First-principles data

rocksalt NaCl (No. 225) was studied in r2SCAN-L, where its unit-cell edge length a equals 5.570 Å. Experimentally, NaCl (Fm-3m) has a = 5.65 Å. Eu3S4 (No. 220) was studied in LDA, where its unit-cell edge length a equals 8.305 Å. In the lab, it shows a = 8.533 Å (Th3P4 type). Within BLYP, chrysoberyl (Al2BeO4) is found to have a unit-cell edge length a of 9.563 Å, a unit-cell edge length b of 5.562 Å and a lattice constant c of 4.483 Å. Experiment gives it a = 9.396, b = 5.471, c = 4.424 Å (298 K, diffraction, on the paper's own axes). Within r2SCAN0, KInTe2O6 (No. 62) is found to have a unit-cell edge length a of 13.352 Å, a unit-cell edge length b of 5.813 Å and a lattice constant c of 8.269 Å. In experiments on it, a = 13.304, b = 5.834, c = 8.251 Å (298 K, diffraction, on the paper's own axes). Within BEEF-vdW, ZnS2 (No. 205) is found to have a unit-cell edge length a of 6.041 Å. Measurements on it find a = 5.954 Å (pyrite, synthesized under high pressure). Within vdW-DF3-opt2, Ni2VGa (Fm-3m) is found to have a unit-cell edge length a of 5.762 Å. Measurements on Ni2VGa (Fm-3m) find a = 5.806 Å (diffraction). CrSrO4 (No. 14) was studied in HSE06+D3, where its unit-cell edge length a equals 6.684 Å, its unit-cell edge length b equals 7.336 Å, its lattice constant c equals 8.532 Å and its β equals 126.61 degrees. In experiments on CrSrO4 (P21/c), a = 7.065, b = 7.376, c = 6.741 Å (monazite-type, P21/n setting, powder XRD, on the paper's own axes). Within r2SCAN+D4, X2 phase Y2SiO5 is found to have a unit-cell edge length a of 14.404 Å, a unit-cell edge length b of 6.711 Å, a lattice constant c of 10.389 Å and a β of 122.21 degrees. In the lab, it shows a = 14.406, b = 6.728, c = 10.421 Å (diffraction, on the paper's own axes). NdTe2 (P4/nmm) was studied in vdW-DF2, where its unit-cell edge length a equals 4.689 Å and its lattice constant c equals 9.404 Å. Experimentally, it has a = 4.377, c = 9.06 Å (Cu2Sb type). Within GGA-PBEsol, RbH3Se2O6 (No. 19) is found to have a unit-cell edge length a of 5.915 Å, a unit-cell edge length b of 6.256 Å and a lattice constant c of 17.748 Å. In the lab, it shows a = 5.919, b = 6.252, c = 17.951 Å (diffraction, on the paper's own axes). Within vdW-DF2, AsI3 (No. 148) is found to have a unit-cell edge length a of 7.504 Å and a lattice constant c of 22.048 Å. Experimentally, AsI3 (R-3) has a = 7.187 Å (BiI3 type). Within HSE06+D3, Ta (No. 229) is found to have a unit-cell edge length a of 3.256 Å. As measured, it has a = 3.306 Å (cubic, powder). Ge-I was studied in r2SCAN0, where its unit-cell edge length a equals 5.639 Å. Measurements on it find a = 5.646 Å (diamond, 300 K). Within HSE06+D3, FeDyO3 (No. 62) is found to have a unit-cell edge length a of 5.552 Å, a unit-cell edge length b of 7.541 Å and a lattice constant c of 5.229 Å. In the lab, it shows a = 5.596, b = 7.629, c = 5.301 Å (293 K, diffraction, on the paper's own axes). Within vdW-DF-cx, InBa2SbSe5 (No. 36) is found to have a unit-cell edge length a of 4.297 Å, a unit-cell edge length b of 18.885 Å and a lattice constant c of 13.019 Å. In the lab, InBa2SbSe5 (Cmc21) shows a = 4.305, b = 18.968, c = 13.034 Å (153 K, X-ray diffraction, on the paper's own axes). Within BEEF-vdW, CdYCsSe3 (No. 63) is found to have a unit-cell edge length a of 4.327 Å, a unit-cell edge length b of 16.439 Å and a lattice constant c of 11.283 Å. In the lab, it shows a = 4.239, b = 15.819, c = 11.064 Å (153 K, diffraction, on the paper's own axes). L12 Pd3La was studied in GGA-PBEsol, where its unit-cell edge length a equals 4.151 Å. When it is measured, a = 4.228 Å (diffraction). CuLa3GeSe7 (No. 173) was studied in B3LYP, where its unit-cell edge length a equals 10.945 Å and its lattice constant c equals 6.325 Å. Measurements on it find a = 10.62 Å (hexagonal). Within rev-vdW-DF2, cotunnite-type PbBr2 (No. 62) is found to have a unit-cell edge length a of 8.020 Å, a unit-cell edge length b of 4.742 Å and a lattice constant c of 9.652 Å. In experiments on it, a = 8.059, b = 4.732, c = 9.54 Å (diffraction, on the paper's own axes). L12 ZrRh3 (Pm-3m) was studied in r2SCAN0, where its unit-cell edge length a equals 3.898 Å. Experiment gives it a = 3.927 Å. Within r²SCAN, YNiGe3 (Cmmm) is found to have a unit-cell edge length a of 4.073 Å, a unit-cell edge length b of 21.480 Å and a lattice constant c of 4.082 Å. In experiments on YNiGe3 (Cmmm), a = 4.054, b = 21.52, c = 4.062 Å (orthorhombic SmNiGe3-type, 300 K, Cmmm setting, powder x-ray diffraction with Si reference, on the paper's own axes). Within revPBE, VNa3B6O13 (No. 19) (remark: it relaxed far from the starting structure) is found to have a unit-cell edge length a of 7.872 Å, a unit-cell edge length b of 10.449 Å and a lattice constant c of 13.217 Å. As measured, it has a = 7.736, b = 10.188, c = 12.57 Å (273 K, diffraction, on the paper's own axes). InSb2S4Cl (C2/m) was studied in SCAN, where its unit-cell edge length a equals 20.121 Å, its unit-cell edge length b equals 3.862 Å, its lattice constant c equals 11.632 Å and its β equals 118.70 degrees. As measured, it has a = 19.877, b = 3.852, c = 11.484 Å (293 K, X-ray diffraction, on the paper's own axes). TiBr4 (Pa-3) was studied in rVV10, where its unit-cell edge length a equals 11.053 Å. When it is measured, a = 11.27 Å (D1_1 (SnI4 type), diffraction).